| Crystal | Space group | Case | Method | Remark | Result | expt. |
|---|---|---|---|---|---|---|
| Cs3RbN6Br2 | P4 | - | PET-OMat-S (machine-learned potential) | - | atomic volume 28.3 Å^3/atom | - |
| half-Heusler TiPtGe | F-43m | (110)-plane biaxial strain: +3%, cell clamped out of plane | DFT (PBEsol) | - | calculated band gap 0.71 eV | - |
| wurtzite GaP | - | +0.8% axial strain in the [11-20] direction | DFT-LDA | - | atomic volume 20.1 Å^3/atom | unstrained GaP (F-43m): volume = 20.24 Å³/atom (diffraction) |
| PtRh | R-3m | - | BLYP | - | atomic volume 15.8 Å^3/atom | - |
| LuInSe2 | Amm2 | - | r2SCAN meta-GGA | - | Hill shear modulus 31.28 GPa; Young's modulus (Voigt–Reuss–Hill average) 78.42 GPa; ν (Hill average) 0.254; polycrystalline longitudinal elastic wave velocity vl 3.472 km s⁻¹; polycrystalline transverse sound velocity 1.995 km s⁻¹; θD from elastic constants 229.8 K | - |
| Rb4Au4Se2TeS | Imm2 | - | r2SCAN+D3(BJ)-ATM+SOC | - | E_f -0.82 eV per atom | - |
| V5Cr3 | R32 | - | DFT-LDA | doubtful: it includes the strain energy of another functional's geometry | E_f 0.07 eV per atom | - |
| LaCoGe3 | I4mm | - | DFT (PBEsol) | - | electron-phonon resistivity at 300 K 25.1 uOhm cm | - |
| Pb3GeSe8 | P2/m | - | rVV10 | - | atomic volume 27.0 Å^3/atom | - |
| FeMn4 | I4/m | - | r2SCAN meta-GGA | - | magnetic moment per atom 0.00 Bohr magnetons per atom | - |
| DyZr2N3 | P-3m1 | - | DFT (PBEsol) | - | E_f -1.93 eV per atom | - |
| MoIr4Al5 | P4/mmm | - | DFT (PBEsol) | - | second-order elastic constant C33 327.5 GPa; second-order elastic constant C44 142.9 GPa; ν (Hill average) 0.296; polycrystalline longitudinal elastic wave velocity vl 5.554 km s⁻¹; polycrystalline transverse sound velocity 2.989 km s⁻¹; θD from elastic constants 415.8 K | - |
| MgZr3Pt2AgAl2 | Amm2 | - | r2SCAN meta-GGA | - | atomic volume 18.4 Å^3/atom | - |
| Pt4S2Se5Te | P3m1 | ε_biax = +1% in the (0001) plane | r2SCAN+D3(BJ) | - | min. optical phonon freq. at Γ (imag. as negative) 22.37 cm-1 | - |
| YRuIr | Imma | ε_biax = -3% in the (001) plane | r2SCAN meta-GGA | - | min. optical phonon freq. at Γ (imag. as negative) 72.62 cm-1 | - |
| MgZn2Ga2O6 | R3m | - | SevenNet-l3i5 (machine-learned potential) | - | E_f -1.81 eV per atom | - |
| Ti3CrN4 | Pm-3m | - | WC | - | magnetic moment per atom 0.29 Bohr magnetons per atom | - |
| HfZr2SiC4 | P3m1 | ε_biax = +1.5% in the (11-20) plane | r2SCAN meta-GGA | doubtful | ⟨ε∞⟩ 12.46; zero-frequency electronic refractive index (directional average) 3.530 | - |
| BaMg2Cu2 | I4/mmm | +1.5% axial strain in the [001] direction | HSE06 hybrid DFT | doubtful | strain energy per atom 0.484 meV per atom | - |
| Li2LaScTe4 | P2/m | - | r2SCAN meta-GGA | doubtful | static relative permittivity 31.3 | - |
| Ge2SiC | Pmm2 | - | PET-MAD-S 1.6 (machine-learned potential) | doubtful: it relaxed to a cell whose proportions differ from the given one's by over 8% | atomic volume 15.9 Å^3/atom | - |
| Mg2PbSiSb4 | I-4 | - | PET-OMat-S (machine-learned potential) | without LO-TO splitting | highest Γ-point phonon frequency 315 cm-1 | - |
| HfRuNiSi2 | I-4m2 | - | HSE12 | without LO-TO splitting | highest Γ-point phonon frequency 546 cm-1 | - |
| Rb2ZnH4 | I4/mmm | - | AM05 | - | Hill shear modulus 13.61 GPa; Young's modulus (Voigt–Reuss–Hill average) 32.35 GPa; second-order elastic constant C11 35.37 GPa; second-order elastic constant C12 11.37 GPa; second-order elastic constant C13 9.66 GPa | - |